Computed values

Task: estimate the r²SCAN+rVV10 result for the (101) surface of chalcopyrite CdGeAs2 in I-42d.
Answer: E<sub>surf</sub> 0.81 J m⁻²

Q: What does r²SCAN+rVV10 give for monoclinic AsC<sub>2</sub>F<sub>13</sub>S(100) surface in P2<sub>1</sub>/c?
A: The ionization energy is 9.50 eV.

Task: estimate the G0W0 from r²SCAN result for tetragonal Ti<sub>3</sub>NiZn<sub>2</sub> intermetallic in P4mm.
Answer: G0W0 quasiparticle lifetime of electrons 2 eV above the Fermi level 3.25 fs, inelastic mean free path (IMFP) of 2 eV electrons from G₀W₀ 0.7 nm, inelastic mean free path (IMFP) of 5 eV electrons from G₀W₀ 0.4 nm, G0W0 quasiparticle lifetime of holes 2 eV below the Fermi level 5.8 fs and inelastic mean free path (IMFP) of 2 eV holes from G₀W₀ 0.7 nm

Task: estimate the Boltzmann equation in the hybrid HSE06 result for cubic KZnF3 (temperature: 300).
Answer: HSE06-BTE ⟨κ<sub>l</sub>⟩ at room temperature 2.96 W m-1 K-1, lowest directional lattice thermal conductivity at room temperature from the Boltzmann transport equation with HSE06 2.96 W m-1 K-1, κ<sub>L</sub>,max/κ<sub>L</sub>,min at room temperature (HSE06, BTE) 1.00, mean ratio of phonon linewidth to phonon frequency at room temperature from the Boltzmann equation with HSE06 force constants 7.36 % and coherence fraction κ<sub>C</sub>/κ<sub>L</sub> at room temperature (HSE06, BTE) 14.70 %
Experimentally, KZnF3 (Pm-3m) has a thermal conductivity of 5.5 W/(m K) (295 K).

Q: What does r2SCAN give for orthorhombic thallium titanium oxide Tl<sub>2</sub>TiO<sub>3</sub> in Pnma?
A: The lattice contribution to the thermal conductivity along a at room temperature (Boltzmann transport, r2SCAN functional) is 0.82 W m-1 K-1, the b-axis κ<sub>l</sub> at room temperature obtained by solving the BTE with the r²SCAN functional is 1.49 W m-1 K-1, the c-axis lattice thermal conductivity at room temperature from the Boltzmann transport equation with r2SCAN is 0.82 W m-1 K-1, the Λ<sub>50</sub> at room temperature (phonon BTE, r2SCAN) is 5.0 nm, the isotope-pure κ<sub>ph</sub> at room temperature, averaged over directions (BTE, r2SCAN) is 1.05 W m-1 K-1 and the four-phonon scattering rate of heat-carrying phonons normalized to their total rate at room temperature (Boltzmann equation, r2SCAN functional) is 18.0 %.

Q: What does r²SCAN+rVV10 give for defect chalcopyrite Ga<sub>2</sub>Se<sub>4</sub>Zn(102) surface?
A: The E<sub>surf</sub> is 0.67 J m⁻².

Task: estimate the HSE06 result for Sr3In2N4 in Pnna.
Answer: magnetic moment per atom 0.00 μ_B/atom

Task: estimate the r2SCAN result for rhombohedral barium zirconium oxide Ba<sub>4</sub>ZrO<sub>6</sub>(10-10) surface in R-3c.
Answer: E<sub>surf</sub> 0.76 J m⁻²

Q: What does rev-vdW-DF2 give for EuGe2-type CaSi<sub>2</sub>?
A: The V/N is 21.2 Å3/atom.
In the lab, it shows a volume of 22.25 Å³/atom (diffraction).

Q: What does Meep, on r²SCAN give for orthorhombic Tb<sub>2</sub>Ni<sub>2</sub>Zn intermetallic in Immm?
A: The wire grid polarizer contrast ratio at 248 nm is 18.4 dB and the wire-grid transmission for the passed polarisation at 248 nm is 43 %.

Task: estimate the r2SCAN result for hexagonal iron cobalt arsenide FeCoAs in P-62m.
Answer: ρ 8.44 g/cm³, energy above the convex hull of competing phases 200 meV/atom, E<sub>coh</sub> 4.11 eV/atom and density of states at the Fermi level 0.28 per eV per atom

Task: estimate the r²SCAN, with independent particles result for Ti2ZnB2 in P-6m2.
Answer: thin-film extinction coefficient (k) at λ = 365 nm 2.50 and real part of the film's complex refractive index at 365 nm 2.73

Q: What does r2SCAN give for orthorhombic Sc<sub>6</sub>Ni<sub>2</sub>Cd intermetallic in Immm?
A: The shear elastic modulus is 24 GPa and the elastic modulus (E) is 64 GPa.

Q: What does MPB, on r²SCAN with the gap of HSE06 give for LiAlTiO4 in Imma?
A: The short-wavelength limit of anomalous group-velocity dispersion in a waveguide is 688 nm.

Q: What does Boltzmann equation in r²SCAN, with Cd's mass set to 200.6 give for rhombohedral CdGaSbTe in R3m (temperature: 300, grain: 20, mass of: Cd, mass: 200.6)?
A: The wave-like tunneling fraction of the lattice thermal conductivity at room temperature from the Boltzmann transport equation in r2SCAN with the mass of one element altered is 0.62 %, the relative weight of four-phonon processes in the scattering of heat-conducting phonons at room temperature after changing the mass of one atomic species (r2SCAN Boltzmann transport) is 17.5 %, the mean free path above which phonons carry half of the heat at room temperature (Boltzmann transport equation, r²SCAN, altered mass for one element) is 64.4 nm, the κ<sub>ph</sub>,a (300 K, r2SCAN BTE, modified mass for one atomic species) is 6.87 W m-1 K-1, the r2SCAN lattice thermal conductivity κ<sub>lat</sub> in the b direction at room temperature from the Boltzmann transport equation with one element's mass altered is 6.87 W m-1 K-1 and the r²SCAN Boltzmann transport lattice thermal conductivity κ<sub>lat</sub> along c at room temperature with an artificial mass for one element is 4.89 W m-1 K-1.

Task: estimate the Eliashberg theory (on r²SCAN's linear response, with PBEsol's spin-orbit correction) result for KAuSn in Pnma (spin-orbit: if heavy).
Answer: superconducting transition temperature from isotropic Eliashberg theory 0.0 K, anisotropic Eliashberg Tc with the r2SCAN functional (incl. SOC correction, if any) 0.0 K, EPC constant λ 0.35, logarithmic moment ω<sub>log</sub> of the Eliashberg spectral function at the r2SCAN level, after any spin-orbit correction 7.5 meV, r2SCAN electronic specific heat coefficient γ, including any spin-orbit correction 2.75 mJ/(mol K²) and λ⟨ω²⟩ (r2SCAN, with any SOC correction) 32 meV²